First-principles data

PBE+D3(BJ) gives SnVS4 in P-6m2 a magnetic moment of 0.11 μB/atom.

DFT (PBEsol) gives β-tin elemental silicon (-2.4% uniaxial strain along [110]) (remark: without LO-TO splitting) an ω_max(Γ) of 362 cm^-1. As measured, unstrained Si (diamond cubic, Fd-3m) has a highest zone-centre phonon of 520 cm⁻¹ (single crystal, micro-Raman).

DFT (PBE) gives Ti₄CoAl₇ in Imm2 a volume of 15.4 Å³/atom.

MACE-MPA-0 (machine-learned potential) predicts that TaWRu₃Co₃ in P4mm has a lowest zone-centre optic mode frequency (negative when imaginary) of 107.1 cm^-1.

DFT (r2SCAN) gives Nb₄Al₃C₆ in P6₃/mmc a volume of 11.2 Å³/atom.

DFT (PBE) predicts that TiRu₃O₈ in P2/m has a density of states within about 0.4 eV of the Fermi energy of 0.587 states/eV per atom.

DFT (r2SCAN) gives sulvanite-type copper niobium sulfide in P4̄3m a νH of 0.243, a longitudinal sound speed in the polycrystalline material of 4.324 km s⁻¹, a transverse acoustic velocity vT in polycrystalline form of 2.519 km s⁻¹ and a Debye temperature from elastic constants of 303.3 K.

r2SCAN+D3(BJ) gives Na₄SeSO₈ in F222 (remark: doubtful) a direction-averaged hole mass mh (harmonic mean) of 4.669 m₀.

DFT (PBEsol) gives Fe5Co2Ni3 in P2/m (+1% uniaxial strain along [010]) a length of lattice vector a of 6.074 Å, a length of lattice vector b of 2.506 Å, a lattice constant c of 7.347 Å, a density ρ of 8.799 g/cm^3, an average distance from each atom to its closest neighbor of 2.467 Å and a shortest center-to-vertex distance in the Co coordination polyhedron of 2.463 Å.

PET-OMat-S (machine-learned potential) gives HfTiW₄ in F4̄3m (+3% shear strain between [001] and [110]) an energy difference ΔE with respect to the unstrained lattice of 5.348 meV atom⁻¹ and a shear stress of 3.140 GPa.

revPBE+D3 gives CdZnO2 in P3m1 (-0.75% biaxial strain in the (10-10) plane) an energy difference ΔE with respect to the unstrained lattice of 0.727 meV atom⁻¹ and an average of the two in-plane principal stresses (tension taken as positive) of -0.968 GPa.

DFT (PBE) gives InAlGa₂O₆ in R3 (+2% uniaxial strain along [1-100]) a volume of 10.6 Å³/atom.

DFT (PBEsol) predicts that cubic potassium chlorostannate has a computed Eg of 2.34 eV.

DFT (PBEsol) predicts that KNaAl₂Te₄ in I422 has an elastic constant C13 of 10.15 GPa, an elastic constant C33 of 69.86 GPa, an elastic constant C44 of 13.19 GPa, a νH of 0.256, a longitudinal sound speed in the polycrystalline material of 3.056 km s⁻¹ and a transverse acoustic velocity vT in polycrystalline form of 1.749 km s⁻¹.

DFT (PBEsol) predicts that TaNb2N3 in C2/m (at 5 GPa) has a density of states within about 0.4 eV of the Fermi energy of 0.405 states/eV per atom.

DFT-LDA predicts that SbB3O6 in C2 has a volume of 10.6 Å³/atom.

DFT (PBEsol) predicts that a sheet of In4Te2SeS (+0.75% uniaxial strain along a shortest lattice vector) has a computed Eg of 0.94 eV.

DFT (PBE) gives a free-standing 2D crystal of Hf₂TiS₃Se₃ (+2% biaxial strain in its plane) a lowest zone-centre optic mode frequency (negative when imaginary) of 48.55 cm^-1.

DFT-LDA gives WGeSiO₆ in P2 (at 6 GPa) a computed minimum direct energy gap of 2.465 eV.

DFT (PBEsol) gives Cu₂ScAlO₄ in P6̄m2 (+3% biaxial strain in the (11-20) plane) (remark: doubtful) a direction-averaged hole mass mh (harmonic mean) of 2.272 m₀.

DFT (PBEsol) gives Mg₂SSe in P4̄m2 (-2% biaxial strain in the (001) plane) a lattice strain perpendicular to the (001) planes of 2.797 %.

GLLB-SC predicts that InGa₂P₃ in P3m1 (-3% uniaxial strain along [0001], other dimensions held) has a computed Eg of 1.84 eV.

DFT (PBE) gives BiAl₃O₆ in Cm a computed minimum direct energy gap of 0.392 eV.

DFT (PBE) gives Sr2ZrRuO6 in P4/mmm (at 2 GPa) a length of lattice vector a of 4.064 Å, a lattice constant c of 8.102 Å, a density ρ of 5.752 g/cm^3, an average distance from each atom to its closest neighbor of 2.168 Å, a shortest center-to-vertex distance in the Zr coordination polyhedron of 2.032 Å and a longest Zr–X distance (X = first-shell neighbor) of 2.083 Å.